{"formula": "orthorhombic Sb2O3", "sg": "Pccn, no. 56", "xc": "DFT (PBEsol)", "volume per atom [Å³/atom]": 16.5, "measured": "volume 16.56 Å³/atom (diffraction)"}
{"formula": "monoclinic ordered Zn1.5Cd0.5SnO4", "sg": "Pm, no. 6", "case": "-1.2% strain applied along the [001] axis", "xc": "DFT (PBEsol)", "volume per atom [Å³/atom]": 11.9}
{"formula": "HfZrNb2O8", "sg": "P2/m", "xc": "MACE-MPA-0 (machine-learned potential)", "volume per atom [Å³/atom]": 10.9}
{"formula": "tetragonal MnO", "sg": "I-4m2, no. 119", "case": "+1.5% (001) biaxial strain", "xc": "DFT (LDA)", "volume per atom [Å³/atom]": 11.4, "measured": "unstrained MnO (Fm-3m): volume 10.96 Å³/atom (diffraction)"}
{"formula": "orthorhombic W2IrPt", "sg": "Pmm2, no. 25", "case": "+3% strain applied along the [010] axis", "xc": "MACE-MPA-0 (machine-learned potential)", "volume per atom [Å³/atom]": 15.4}
{"formula": "B20 CoSi", "sg": "P213, no. 198", "xc": "DFT (PBE)", "volume per atom [Å³/atom]": 10.9}
{"formula": "fcc Mg", "xc": "PBE+SOC", "volume per atom [Å³/atom]": 22.9, "measured": "Mg (P63/mmc): volume 23.24 Å³/atom (diffraction)"}
{"formula": "tetragonal ordered PbZr0.5Ti0.5O3", "sg": "I4mm, no. 107", "case": "-1.5% (001) biaxial strain", "xc": "DFT (PBEsol)", "volume per atom [Å³/atom]": 13.3}
{"formula": "monoclinic SnSi2O6", "sg": "C2, no. 5", "xc": "DFT (PBEsol)", "volume per atom [Å³/atom]": 14.1}
{"formula": "W2CrN3", "sg": "P-6m2", "case": "at 4 GPa", "xc": "CHGNet 0.3.0 (machine-learned potential)", "volume per atom [Å³/atom]": 9.5}
{"formula": "CoCO3", "sg": "R-3c", "case": "spins ferromagnetic", "xc": "DFT (LDA)", "volume per atom [Å³/atom]": 8.5, "measured": "CoCO3 (R-3c): volume 9.37 Å³/atom (diffraction)"}
{"formula": "cubic ScTe", "sg": "Fm-3m, no. 225", "xc": "DFT (PBEsol)", "volume per atom [Å³/atom]": 24.4, "measured": "ScTe (P63/mmc): volume 24.71 Å³/atom (293 K, diffraction)"}
{"formula": "orthorhombic NbW2MoSe8", "sg": "Pmm2, no. 25", "case": "-0.75% (010) biaxial strain", "xc": "r2SCAN+D3(BJ)", "volume per atom [Å³/atom]": 20.6}
{"formula": "cubic CaTiO3", "sg": "Pm-3m, no. 221", "case": "pressurized to 1.5 GPa", "xc": "DFT (r2SCAN)", "volume per atom [Å³/atom]": 11.4, "measured": "CaTiO3 (Pnma) at ambient pressure: volume 11.18 Å³/atom (diffraction)"}
{"formula": "Fe2Co3Ni3", "sg": "Fmmm", "xc": "MACE-MPA-0 (machine-learned potential)", "volume per atom [Å³/atom]": 11.2}
{"formula": "trigonal SnSi2Ge3", "sg": "P3m1, no. 156", "xc": "GFN1-xTB (tight binding)", "volume per atom [Å³/atom]": 24.6}